Calculated properties

When HfTi3CN3 (I4mm, no. 107) is calculated with HSE06 hybrid DFT, the density of electronic states g(E) within roughly 0.2 eV on either side of the Fermi level is 0.237 states/eV per atom.
We ran r2SCAN meta-GGA on Zr2P2O (C2/m, no. 12) (-1% biaxial strain in the (100) plane) and found that its density of electronic states g(E) within roughly 0.2 eV on either side of the Fermi level is 0.148 states/eV per atom, its ΔE vs. the undeformed cell is 2.684 meV atom⁻¹ and its average in-plane normal stress (+ tensile, − compressive) is -2.305 GPa.
We ran HSE03+SOC on RhMo3 (Pm-3n, no. 223) and found that its density of electronic states g(E) within roughly 0.2 eV on either side of the Fermi level is 1.111 states/eV per atom.
When PdNbGeSi (Pmn21, no. 31) is calculated with r²SCAN+D3(BJ)-ATM, the density of electronic states g(E) within roughly 0.2 eV on either side of the Fermi level is 0.743 states/eV per atom.
We ran DFT (PBEsol) on AlCoPtTi (F-43m, no. 216) (remark: not the ground state) and found that its density of electronic states g(E) within roughly 0.2 eV on either side of the Fermi level is 0.784 states/eV per atom, its mean Fermi speed is 2.207 10⁵ m/s, its spin polarisation in the vicinity of the Fermi level is -11.79 %, its C11 is 188.0 GPa, its C12 is 195.4 GPa and its C44 is 107.1 GPa.
When BaFe2SbAs (I4mm) (on the lattice of BaMn2SbAs) is calculated with DFT-LDA, the density of electronic states g(E) within roughly 0.2 eV on either side of the Fermi level is 0.974 states/eV per atom, the spin polarisation in the vicinity of the Fermi level is -29.27 % and the largest on-site spin moment is 0.327 Bohr magnetons.
When Hf2SSe2Te (P3m1) is calculated with r²SCAN+D3(BJ), the density of electronic states g(E) within roughly 0.2 eV on either side of the Fermi level is 0.127 states/eV per atom.
We ran vdW-DF-cx on 1T-NbSe2 (P-3m1, no. 164) and found that its density of electronic states g(E) within roughly 0.2 eV on either side of the Fermi level is 0.596 states/eV per atom and its mean Fermi speed is 4.671 10⁵ m/s.
When Ta2CSb (P63/mmc, no. 194) is calculated with DFT (PBEsol), the density of electronic states g(E) within roughly 0.2 eV on either side of the Fermi level is 0.512 states/eV per atom, the G_Hill is 87.47 GPa, the E_VRH is 228.2 GPa, the C11 is 277.5 GPa, the C12 is 108.1 GPa and the C13 is 175.1 GPa.
We ran HSE06 hybrid DFT on NiCo2Mo3 (P-6m2, no. 187) and found that its density of electronic states g(E) within roughly 0.2 eV on either side of the Fermi level is 0.573 states/eV per atom, its spin polarisation in the vicinity of the Fermi level is 16.99 % and its largest on-site spin moment is 1.940 Bohr magnetons.
We ran DFT-LDA on CdZn2Sc3 (P4/mmm, no. 123) (on the lattice of Sc3Zn2In) and found that its density of electronic states g(E) within roughly 0.2 eV on either side of the Fermi level is 1.028 states/eV per atom.
When ordered In1.5Ga0.5Se3 (R3, no. 146) is calculated with DFT (PBEsol), the density of electronic states g(E) within roughly 0.2 eV on either side of the Fermi level is 0.134 states/eV per atom.
We ran PBEsol+SOC on LaPdSn (P63/mmc) and found that its density of electronic states g(E) within roughly 0.2 eV on either side of the Fermi level is 0.623 states/eV per atom.
We ran r²SCAN+D3(BJ) on ZrY2N3 (P-3m1, no. 164) (at 8 GPa) and found that its density of electronic states g(E) within roughly 0.2 eV on either side of the Fermi level is 0.175 states/eV per atom.
When AuFe (P4/nmm, no. 129) is calculated with HSE06 hybrid DFT, the density of electronic states g(E) within roughly 0.2 eV on either side of the Fermi level is 0.386 states/eV per atom, the spin polarisation in the vicinity of the Fermi level is -40.09 % and the largest on-site spin moment is 3.338 Bohr magnetons. When AuFe (P4/mmm) is measured, the ordered moment is 2.5 μB (film, for Fe).
When AlZnMg (I4mm, no. 107) is calculated with SCAN, the density of electronic states g(E) within roughly 0.2 eV on either side of the Fermi level is 0.306 states/eV per atom and the mean Fermi speed is 12.17 10⁵ m/s.